DFT results

Within HSE06 hybrid DFT, monoclinic H6Si2O (P2_1, No. 4) is found to have a theoretical smallest direct gap of 6.49 eV.

Ca2Hf3Ta2O13 (P1) was studied in HSE06 hybrid DFT, where its theoretical smallest direct gap equals 5.37 eV.

monoclinic CsLiCd3O4 (C2/m, No. 12) was studied in r2SCAN meta-GGA, where its theoretical smallest direct gap equals 1.13 eV.

Within HSE06 hybrid DFT, tetragonal Na3SbS4 (I-42m, No. 121) is found to have a theoretical smallest direct gap of 3.49 eV and a crystal density of 2.29 g cm⁻³.

hexagonal CsTlO2 (P6_3/mmc, No. 194) was studied in HSE06+D3, where its theoretical smallest direct gap equals 2.49 eV, its crystal density equals 8.83 g cm⁻³ and its energy above the lowest-energy combination of other phases equals -10 meV atom⁻¹.

B5P3S3 (Pmm2) was studied in r2SCAN meta-GGA, where its theoretical smallest direct gap equals 1.01 eV.

Within HSE06 hybrid DFT, orthorhombic NiO2 (Cmce, No. 64) is found to have a theoretical smallest direct gap of 2.59 eV.

Within r2SCAN meta-GGA, orthorhombic AgI (Pmmn, No. 59) is found to have a theoretical smallest direct gap of 1.63 eV. Measurements on AgI (P63mc) find a band gap of 2.8 eV.

cubic LiTl2LuF6 (Fm-3m, No. 225) was studied in HSE06 hybrid DFT, where its theoretical smallest direct gap equals 5.61 eV, its theoretical band-gap energy (incl. SOC) equals 5.39 eV, its crystal density equals 7.40 g cm⁻³ and its energy above the lowest-energy combination of other phases equals 36 meV atom⁻¹.

monoclinic Na2HfTeO6 (P2_1/c, No. 14) was studied in HSE06 hybrid DFT, where its theoretical smallest direct gap equals 4.96 eV, its crystal density equals 6.32 g cm⁻³ and its energy above the lowest-energy combination of other phases equals -24 meV atom⁻¹.

Within HSE06 hybrid DFT, pyrite-type OsTe2 is found to have a theoretical smallest direct gap of 0.55 eV.

tetragonal ordered Cd0.5Zn0.5Te (P-4m2, No. 115) was studied in HSEsol, where its theoretical smallest direct gap equals 1.75 eV, its crystal density equals 5.82 g cm⁻³ and its energy above the lowest-energy combination of other phases equals 10 meV atom⁻¹.